Calculated properties

We ran rev-vdW-DF2 on Lu3ScGe4 (Cm) (+1% biaxial strain in the (010) plane) and found that its average DOS within approximately ±0.2 eV of the Fermi level is 0.455 states/eV per atom.

We ran DFT-LDA on tetragonal MnFeCoNi (I$\bar{4}$m2) and found that its average DOS within approximately ±0.2 eV of the Fermi level is 1.292 states/eV per atom, its mean Fermi speed is 2.345 10⁵ m/s, its spin polarization near the Fermi level is 21.33 %, its Voigt–Reuss–Hill shear modulus is 147.1 GPa, its Young's modulus (Voigt–Reuss–Hill average) is 374.2 GPa and its c$_{11}$ is 366.1 GPa. As measured, MnFeCoNi (Fm-3m) has a shear modulus of 77 GPa (polycrystal).

When ReMo3S2Se4Te2 (P3m1) is calculated with HSE06+D3(BJ) (remark: doubtful: it includes the strain energy of another functional's geometry), the ΔH$_{f}$ is -0.55 eV atom⁻¹.

When C40 CrSi2 (P6222) (-1.5% biaxial strain in the (0001) plane) is calculated with HSE06 hybrid DFT, the mean atomic volume is 11.2 Å^3/atom. Measurements on unstrained CrSi2 (P6422) find a volume of 12.02 Å³/atom (diffraction).

We ran HSE06 hybrid DFT on tetragonal Rh$_{2}$CuAl$_{4}$ (I4/mmm) and found that its average DOS within approximately ±0.2 eV of the Fermi level is 0.291 states/eV per atom.

When CrVO4-type PVO4 (Cmcm) (spins parallel) is calculated with DFT (PBEsol), the average DOS within approximately ±0.4 eV of the Fermi level is 0.455 states/eV per atom, the spin polarization near the Fermi level is 99.97 % and the largest on-site spin moment is 1.869 Bohr magnetons. In experiments on PVO4 (Cmcm), the ordered moment is 0.8 μB (for V, 2 K, neutron powder diffraction).

When CrNi6Sb (P4/mmm) (+1.6% uniaxial strain along [110]) is calculated with MACE-MPA-0 (machine-learned potential), the strain energy is 1.866 meV atom⁻¹ and the longitudinal stress in uniaxial tension (+) or compression (−) is 2.999 GPa.

When Cr2ZnC (R-3m) is calculated with DFT (PBEsol), the average DOS within approximately ±0.2 eV of the Fermi level is 0.961 states/eV per atom and the mean Fermi speed is 2.459 10⁵ m/s.

We ran BLYP+D3 on cubic arsenic(III) fluoride (Fm$\bar{3}$m) and found that its calculated energy band gap is 1.87 eV.

We ran r2SCAN meta-GGA on tetragonal MgRuCo$_{2}$C (P4/mmm) (under biaxial strain of +1.5% in the (001) plane) (remark: doubtful: the run may have ended in a false, metastable or unconverged electronic or spin state) and found that its net magnetic moment μ is 0.58 μB per atom.

We ran r²SCAN+rVV10 on TaCoSe5 (Cmcm) (+2.25% uniaxial strain along [100]) and found that its a is 3.461 Å, its b-axis length is 12.15 Å, its length of lattice vector c is 13.96 Å, its mass density is 7.180 g/cm^3, its mean nearest-neighbour distance is 2.422 Å and its shortest bond length from Se to its first coordination sphere is 2.346 Å.

When orthorhombic Ba$_{2}$ZnO$_{3}$ (Immm) (uniaxial [100] strain of -1%) is calculated with DSH, the calculated energy band gap is 3.27 eV.

We ran evGW@r²SCAN on MgZn3Te4 (P-43m) and found that its calculated direct gap E$_{g}$,dir is 2.755 eV. Measurements on MgZn3Te4 (alloy, F-43m) find a band gap of 2.4 eV (UV-vis-NIR transmittance).

We ran r2SCAN meta-GGA on Al4N2PAs (R3m) and found that its mean atomic volume is 15.4 Å^3/atom.

When rhombohedral Cs$_{3}$K$_{2}$AuSb$_{2}$ (R$\bar{3}$m) is calculated with HSE06 hybrid DFT, the mean atomic volume is 42.0 Å^3/atom.

We ran SCAN on 3R-tantalum diselenide (R3m) (2 GPa) and found that its average DOS within approximately ±0.2 eV of the Fermi level is 0.758 states/eV per atom and its mean Fermi speed is 2.846 10⁵ m/s.